Calculations on gamma-AgMgSb with DFT (LDA) yield a cell volume per atom of 22 Å³/atom. Experiment gives AgMgSb (I-4c2) a volume of 22.27 Å³/atom (diffraction).
Calculations on hexagonal titanium zirconium nitride (TiZrN2) (P-6m2, no. 187) with DFT-PBEsol yield a D_calc of 6.574 g/cm3, an average nearest-neighbour interatomic distance of 2.175 angstrom, a unit cell dimension a of 3.046 angstrom, a c lattice constant of 5.252 angstrom and an avg. NN distance at the Ti site (6 neighbors) of 2.154 angstrom.
With MACE-MPA-0 (machine-learned potential), we obtain for B2 ZnCu (+2% (111) biaxial strain, out-of-plane dimension fixed) (remark: without LO-TO splitting) a maximum zone-center phonon frequency (no LO-TO splitting) of 181 cm-1.
Calculations on trigonal GaCaGeH (P3m1, no. 156) with TPSS yield a cell volume per atom of 17 Å³/atom. Experimentally, GaCaGeH (P3m1) has a volume of 17.90 Å³/atom (diffraction).
With DFT-PBEsol, we obtain for HfSiC2 (P3m1) (+2% uniaxial strain along [1-100]) a unit cell dimension a of 3.410 angstrom, a c lattice constant of 5.273 angstrom, a D_calc of 7.292 g/cm3, an average nearest-neighbour interatomic distance of 1.947 angstrom, a shortest center-to-vertex distance in the C coordination polyhedron of 1.852 angstrom and a longest C–neighbour distance in the first coordination sphere of 2.227 angstrom.
With PET-OMat-S+D3(BJ) (machine-learned potential), we obtain for zinc-blende AlP (F-43m) a cell volume per atom of 20 Å³/atom.
With PBE+D4, we obtain for hexagonal LiO (biaxial ε∥ = -1.5%, (11-20) plane) a calculated energy band gap of 2.3 eV. Experimentally, unstrained LiO (P63/mmc) has an optical gap of 3.0 eV (powder, 295 K, UV/Vis diffuse reflectance).
Calculations on perovskite AlTi3C with LAK yield a cell volume per atom of 15 Å³/atom.